DFT results

Formula, Symmetry, experiment, Method, Remark, Result
SrSi2, "P6/mmm, #191", -, PET-OMAD-S (machine-learned potential), -, VRH shear modulus G 15.93 GPa; Young's modulus (Voigt–Reuss–Hill average) 43.31 GPa; elastic constant C11 78.42 GPa; elastic constant C12 72.72 GPa; elastic constant C13 19.64 GPa; elastic constant C33 89.23 GPa
In2SeS, P-6m2, -, DFT-LDA, -, VRH shear modulus G 16.72 GPa; Young's modulus (Voigt–Reuss–Hill average) 42.73 GPa; elastic constant C11 77.36 GPa; elastic constant C12 27.58 GPa; elastic constant C13 16.56 GPa
Ga3NP2, "P3m1, #156", -, DFT (PBEsol), -, VRH shear modulus G 52.43 GPa; Young's modulus (Voigt–Reuss–Hill average) 133.7 GPa; elastic constant C11 166.5 GPa; elastic constant C12 65.72 GPa; elastic constant C13 53.20 GPa; elastic constant C33 215.8 GPa
zinc blende ZnSe, "F-43m, #216", "shear modulus 29.1 GPa, Young's modulus 67.2 GPa (cubic), C11 82.6 GPa (298 K), C12 50.6 GPa (295 K, ultrasonic pulse echo), C44 44 GPa (cubic, 293 K)", PBE+D3, -, VRH shear modulus G 28.11 GPa; Young's modulus (Voigt–Reuss–Hill average) 73.55 GPa; elastic constant C11 86.82 GPa; elastic constant C12 52.57 GPa; elastic constant C44 39.17 GPa
Ba4PbZr5O15, P4/mmm, -, MACE-MPA-0 (machine-learned potential), -, VRH shear modulus G 81.75 GPa; Young's modulus (Voigt–Reuss–Hill average) 208.0 GPa; elastic constant C11 286.5 GPa; elastic constant C12 86.90 GPa; elastic constant C13 84.62 GPa; elastic constant C33 286.0 GPa
SnNiAg2, "Pm, #6", -, MACE-MPA-0 (machine-learned potential), -, VRH shear modulus G 18.40 GPa; Young's modulus (Voigt–Reuss–Hill average) 51.24 GPa
Sn2Si3CGe4, "R3m, #160", -, PET-OMAD-S (machine-learned potential), -, VRH shear modulus G 41.20 GPa; Young's modulus (Voigt–Reuss–Hill average) 104.4 GPa; elastic constant C11 130.3 GPa; elastic constant C12 44.30 GPa; elastic constant C13 42.18 GPa; elastic constant C33 156.9 GPa
Zn2Cd2S3Se, "P3m1, #156", -, Stillinger-Weber (force field), -, VRH shear modulus G 36.04 GPa; Young's modulus (Voigt–Reuss–Hill average) 93.20 GPa; elastic constant C11 127.4 GPa; elastic constant C12 49.38 GPa; elastic constant C13 47.57 GPa; elastic constant C33 131.2 GPa
Al4Ga4P7Sb, "Pm, #6", -, PET-MAD-S 1.6 (machine-learned potential), -, VRH shear modulus G 44.62 GPa; Young's modulus (Voigt–Reuss–Hill average) 111.7 GPa
InScN2, "P4/mmm, #123", -, DFT (PBEsol), -, VRH shear modulus G 120.9 GPa; Young's modulus (Voigt–Reuss–Hill average) 300.3 GPa; elastic constant C11 381.5 GPa; elastic constant C12 82.41 GPa; elastic constant C13 126.8 GPa
Sn8AuNi, "C222, #21", -, SevenNet-l3i5 (machine-learned potential), -, VRH shear modulus G 8.30 GPa; Young's modulus (Voigt–Reuss–Hill average) 23.49 GPa; Poisson's ratio from the Hill-averaged bulk and shear moduli 0.415; isotropic aggregate V_P 2.656 km s⁻¹; polycrystalline transverse sound velocity 1.014 km s⁻¹; elastic Debye temperature θ_D 117.5 K
Sr2TiFeO6, P4/mmm, -, PET-OMat-S (machine-learned potential), -, VRH shear modulus G 86.48 GPa; Young's modulus (Voigt–Reuss–Hill average) 214.7 GPa; elastic constant C11 260.8 GPa; elastic constant C12 61.85 GPa; elastic constant C13 82.49 GPa; elastic constant C33 272.8 GPa
Ga4PAs2Sb, Pm, -, DFT (PBE), doubtful, VRH shear modulus G 37.39 GPa; Young's modulus (Voigt–Reuss–Hill average) 91.15 GPa; Poisson's ratio from the Hill-averaged bulk and shear moduli 0.219; Vickers hardness predicted by an empirical model 5.646 GPa; isotropic aggregate V_P 4.588 km s⁻¹; polycrystalline transverse sound velocity 2.752 km s⁻¹
Pd2Fe3Re3, "Amm2, #38", -, MACE-MPA-0 (machine-learned potential), -, VRH shear modulus G 75.41 GPa; Young's modulus (Voigt–Reuss–Hill average) 200.9 GPa
AlInAsSb, "R3m, #160", -, DFT (PBE), doubtful, VRH shear modulus G 25.52 GPa; Young's modulus (Voigt–Reuss–Hill average) 65.12 GPa; elastic constant C11 86.91 GPa; elastic constant C12 33.05 GPa; elastic constant C13 25.29 GPa; elastic constant C33 94.82 GPa
Ni2Co3Si10, "C2/m, #12", -, PET-OMat-S (machine-learned potential), -, VRH shear modulus G 53.84 GPa; Young's modulus (Voigt–Reuss–Hill average) 144.7 GPa; Poisson's ratio from the Hill-averaged bulk and shear moduli 0.344; isotropic aggregate V_P 6.777 km s⁻¹; polycrystalline transverse sound velocity 3.304 km s⁻¹; elastic Debye temperature θ_D 471.1 K